Calculated properties

| formula | space group | system | functional | remark | result | measured |
|---|---|---|---|---|---|---|
| BaCaNb2O6 | P4/mmm | - | r2SCAN | - | lattice constant a 4.047 Å; lattice constant c 8.099 Å; calculated density 5.749 g/cc; average nearest-neighbour interatomic distance 2.176 Å; average distance from Ca to its 12 nearest neighbors 2.820 Å | - |
| InGaPAs | R3m | (11$\bar{2}$0) slab, 8.3 Å film | LDA | - | surface energy σ 0.76 J/m^2 | - |
| ZnTe | F-43m | (110) surface, 17.3 Å film | PBE | - | CBM depth below vacuum 3.40 eV | ZnTe (F-43m): electron affinity 3.53 eV |
| Fe$_{3}$NiAu$_{4}$ | P2/m | - | LDA | - | average distance from Ni to its 12 nearest neighbors 2.686 Å; average distance from Au to its 12 nearest neighbors 2.714 Å | - |
| R8 germanium | - | (11$\bar{2}$0) slab, 12.3 Å film, hydrogen-capped | PBE | - | CBM depth below vacuum 3.95 eV | - |
| Li$_{4}$AgCuSb$_{2}$ | R3m | - | SevenNet-l3i5 (machine-learned potential) | - | C$_{44}$ 10.76 GPa | - |
| NaLaTi2O6 | I-42m | - | r2SCAN | - | lattice constant a 5.430 Å; lattice constant c 7.819 Å | - |
| B2 MgY | Pm-3m | (110) surface, 16.1 Å film | PBEsol | - | surface energy σ 1.06 J/m^2 | - |
| ferroelectric lithium metatantalate | - | - | PBE | doubtful: it includes the strain energy of another functional's geometry | E$_{form}$ -2.70 eV per atom | formation enthalpy -1416 kJ/mol (rhombohedral, powder, 298 K, oxide melt solution calorimetry with thermochemical cycle) |
| zinc blende Sn$_{0.5}$Ge$_{0.5}$ | - | (110) slab, 4.3 Å film, hydrogen-capped | vdW-DF-cx | - | CBM depth below vacuum 3.46 eV | - |
| V4SnGe3H4 | P-6m2 | - | MACE-MPA-0 (machine-learned potential) | doubtful: it relaxed to a cell whose proportions differ from the given one's by over 8% | C$_{44}$ 74.10 GPa; maximum zone-centre vibrational frequency of the computational cell 1532 cm-1; alloy formation enthalpy from the P$\bar{6}$m2 parent compounds VSnH and VGeH 13.03 meV per atom | - |
| CdI2-type magnesium dibromide | - | freestanding sheet, 4 layers | r2SCAN+D3(BJ) | - | CBM depth below vacuum 2.28 eV | - |
| Sc2InAlN4 | I-4m2 | Cd substituting for Sc (site 1 of 2), 1 in 8 | WC | doubtful | total magnetic moment per cell 0.367 Bohr magnetons; highest spin moment of any atom 0.028 Bohr magnetons | - |
| NbVO5 | Cm | (010) surface, 9.3 Å film | PBEsol | - | theoretical minimum direct energy gap 1.691 eV | - |
| InGaNAs | P3m1 | (11-20) surface, 5.6 Å film | PBE | doubtful: it includes the strain energy of another functional's geometry | surface energy σ 0.55 J/m^2 | - |
| NiCu$_{3}$ | Pmmm | (110) slab, 8.2 Å film | PBEsol | - | surface energy σ 1.78 J/m^2 | - |
| beta-zirconium monosilicide | - | (010) slab, 4.9 Å film | PBEsol | - | workfunction 3.28 eV | - |
| Ga$_{3}$PAs$_{2}$ | Imm2 | (010) slab, 18.0 Å film | HSE06 | - | theoretical E$_{g}$ 1.70 eV | - |
| titanium(IV) oxide-B | - | (100) slab, 11.6 Å film | PBEsol | - | average nearest-neighbour interatomic distance 1.846 Å; vertical distance between the film's topmost and bottommost nuclei 11.46 Å; shortest interatomic distance 1.729 Å | - |
| β-trisilicon tetranitride | - | germanium dopant on a nitrogen site (site 2 of 2), 1 in 16 | PBE | - | lattice constant c 2.963 Å; avg. dopant–NN distance (3 neighbors) 2.330 Å; relative variation of the volume per atom 3.253 % | - |
| MgCd$_{2}$ZnS$_{4}$ | P3m1 | iron dopant on a zinc site, 1 in 4 | r2SCAN | doubtful | total magnetic moment per cell 4 Bohr magnetons | - |
| ferroelectric lithium metaniobate | R3c | (11$\bar{2}$0) slab, 7.7 Å film | PBE | - | IP 7.24 eV | - |
| MgCd$_{4}$S$_{4}$Te | I$\bar{4}$m2 | (100) slab, 8.6 Å film | LAK | doubtful: it includes the strain energy of another functional's geometry | surface energy σ 0.45 J/m^2 | - |
| Ga$_{3}$Al$_{5}$Sb$_{2}$As$_{6}$ | Cm | - | r2SCAN | - | calculated density 4.424 g/cc; average nearest-neighbour interatomic distance 2.482 Å; lattice constant a 14.20 Å; cell parameter along the b axis 8.199 Å; lattice constant c 7.094 Å; conventional-cell β 109.5 degrees | - |
| CdZn3Te4 | Pm | - | LDA | - | volume per atom 28.8 Å³/atom | - |
| rutile vanadium(IV) oxide | - | (100) slab, 11.3 Å film | vdW-DF2 | - | workfunction 5.98 eV | VO2 (P21/c): work function 4.81 eV |
| rhombohedral lanthanum aluminium oxide | R$\bar{3}$c | - | PBE | - | calculated density 6.373 g/cc; average nearest-neighbour interatomic distance 2.036 Å; lattice constant a 5.411 Å; lattice constant c 13.19 Å; average distance from La to its 3 nearest neighbors 2.493 Å | density 6.51 g/cm³ (pseudocubic perovskite, single crystal, 298 K), a = 3.78 Å (perovskite) |
| InGa2P3 | Imm2 | (010) surface, 11.8 Å film | PET-OMAD-S (machine-learned potential) | - | surface energy σ 0.83 J/m^2 | - |
| LiLaSb$_{2}$ | P4/nmm | (100) slab, 4.3 Å film | PBEsol | - | average nearest-neighbour interatomic distance 2.799 Å; vertical distance between the film's topmost and bottommost nuclei 3.049 Å; shortest interatomic distance 2.615 Å | - |
| YRu$_{2}$Si$_{2}$ | I4/mmm | neutral ruthenium-on-yttrium antisite defect, 25-atom cell, from the pure elements | PET-OMat-S (machine-learned potential) | - | E$_{form}$ 4.49 eV | - |
| TiCu$_{2}$ | - | slab cut parallel to the (001) plane, about 9 Å thick (on the ordered crystal's own axes) | LDA | - | workfunction 4.78 eV | - |
| MnS | Fm-3m | - | PBEsol | not the ground state | lattice constant a 4.950 Å | a = 5.21 Å (NaCl type (B1), 299 K) |